Computed values

BEEF-vdW run on CaZn in Cmcm finished: volume = 27 Å³ per atom
rev-vdW-DF2 run on Sn3Si5C8 in #156 finished: volume = 13 Å³ per atom
MACE-MPA-0 (machine-learned potential) run on Ge7Si in #115, (001)-plane biaxial strain: -0.8% finished: energy relative to the unstrained cell = 1.084 meV/atom, mean in-plane stress, positive in tension = -0.964 GPa
HSE06 hybrid DFT run on MnCuCoAl in F-43m finished: density of states within about 0.2 eV of the Fermi level = 0.178 states/eV per atom, spin polarisation near the Fermi level = 33.86 %, shear modulus (Hill average) = 73.26 GPa, Young's modulus (Hill average) = 181.5 GPa, elastic constant C11 = 165.4 GPa, elastic constant C12 = 90.93 GPa
SevenNet-0 (machine-learned potential) run on intermetallic CrFe2Ni5 in #139 finished: formation energy = 0.0 eV per atom
optPBE-vdW run on Ga3In4As4Sb3 in #160, P = 8 GPa finished: calculated smallest direct gap = 0.214 eV
DFT-LDA run on barium cobalt carbide (Ba3CoC4) in #12 finished: volume = 19 Å³ per atom
r2SCAN meta-GGA run on molybdenum nickel arsenide (MoNi9As2) in #123, (110)-plane biaxial strain: +1.2% finished: volume = 12 Å³ per atom
SOGGA run on iron nickel telluride (FeNiTe) in #164 (remark: doubtful: it includes the strain energy of another functional's geometry) finished: formation energy = -0.1 eV per atom
HSE06 hybrid DFT run on U2BiN2 in I4/mmm, +2.4% biaxial strain in the (001) plane finished: calculated band gap = 0.0 eV
DFT-LDA run on intermetallic Mg4PtCu3 in #123 (remark: doubtful: it includes the strain energy of another functional's geometry) finished: formation energy = -0.3 eV per atom
r2SCAN meta-GGA run on intermetallic UPdBi2 in #129 finished: net magnetic moment = 0.0 μB per atom
DFT (PBEsol) run on Cd4Mn6TeS3Se6 in #6, collinear AFM, moments changing sign from one (010) plane to the next finished: net magnetic moment = 0.0 μB per atom
HSE06+D3(BJ) run on NbTe2 in P-6m2, -2% uniaxial strain along [1-100] finished: density of states within about 0.4 eV of the Fermi level = 0.586 states/eV per atom, energy relative to the unstrained cell = 3.715 meV/atom, uniaxial stress, positive in tension = -2.498 GPa
DFT (PBEsol) run on barium cadmium osmium oxide (Ba2CdOsO6) in #225 finished: density = 7.878 g/cm³, mean distance to the nearest neighbour = 2.149 Å, lattice constant a = 8.280 Å, mean distance from the Os site to its 6 nearest neighbours = 1.915 Å [observed: a = 8.319 Å (powder, 295 K, X-ray diffraction)]
DFT (PBEsol) run on yttrium cobalt nickel silicide (Y2CoNi3Si4) in #115 finished: net magnetic moment = 0.1 μB per atom
DFT (PBEsol) run on manganese carbide (Mn3C4) in #71 finished: density = 6.673 g/cm³, mean distance to the nearest neighbour = 1.731 Å, lattice constant a = 2.528 Å, lattice constant b = 3.641 Å, lattice constant c = 11.51 Å, mean distance from the C site to its first shell of neighbours = 1.490 Å
DFT (PBEsol) run on potassium sodium niobium oxide (K3NaNb4O12) in #229, (111)-plane biaxial strain: -2.4% (remark: doubtful: the result may have an error that comes from the set-up or the analysis) finished: mean electron effective mass = 0.37 electron masses
r2SCAN meta-GGA run on TaNi4Al5 in P4/mmm, +0.5% biaxial strain in the (001) plane finished: lattice constant a = 2.879 Å, lattice constant c = 15.32 Å, density = 7.201 g/cm³, mean distance to the nearest neighbour = 2.512 Å, shortest distance from Ni to its first shell of neighbours = 2.467 Å, longest distance from Ni to its first shell of neighbours = 2.484 Å
DFT (PBEsol) run on sodium lithium rhodium telluride (NaLi2Rh3Te6) in #148 finished: shear modulus (Hill average) = 25.04 GPa, Young's modulus (Hill average) = 63.55 GPa, elastic constant C11 = 115.3 GPa, elastic constant C12 = 43.34 GPa, elastic constant C13 = 32.62 GPa, elastic constant C33 = 38.33 GPa
DFT (PBEsol) run on intermetallic V5Ru in #123 finished: density of states within about 0.2 eV of the Fermi level = 0.915 states/eV per atom, shear modulus (Hill average) = 82.01 GPa, Young's modulus (Hill average) = 219.3 GPa, elastic constant C11 = 364.9 GPa, elastic constant C12 = 151.3 GPa, elastic constant C13 = 158.9 GPa
r2SCAN meta-GGA run on intermetallic Au2SnBi in #8 finished: volume = 24 Å³ per atom
r2SCAN meta-GGA run on Pb6SSe2Te3 in #12 (remark: doubtful) finished: hole mass (harmonic mean over directions) = 0.135 m_e
PBEsol+SOC run on C10H14N4NiO10 in #2 finished: largest spin moment on one atom = 1.558 μB, largest orbital moment on one atom, in size = 0.126 μB
PET-OMat-S (machine-learned potential) run on intermetallic CsMg4Bi3 in #123 finished: formation energy = -0.3 eV per atom
r2SCAN meta-GGA run on Hf2Mo2TiO10 in R3m finished: formation energy = -3.0 eV per atom
DFT-LDA run on hafnium niobium sulfide (HfNbS4) in #10 (remark: doubtful: it includes the strain energy of another functional's geometry) finished: formation energy = -1.4 eV per atom
DFT (PBEsol) run on cubic Mn3Ga in #225 finished: volume = 12 Å³ per atom
HSE06 hybrid DFT run on Hg7S6Te in #166 finished: calculated band gap = 0.0 eV
PET-OMAD-S (machine-learned potential) run on intermetallic MgZnGaAl2 in #107 finished: shear modulus (Hill average) = 24.30 GPa, Young's modulus (Hill average) = 64.65 GPa, elastic constant C11 = 90.18 GPa, elastic constant C12 = 54.80 GPa, elastic constant C13 = 36.81 GPa, elastic constant C33 = 137.3 GPa
optB88-vdW run on strontium nickel oxide (Sr2NiO4) in #227 finished: largest spin moment on one atom = 1.964 μB
PBEsol+D3 run on C21H12OSe2 in #13 finished: hole mass (harmonic mean over directions) = 1.380 m_e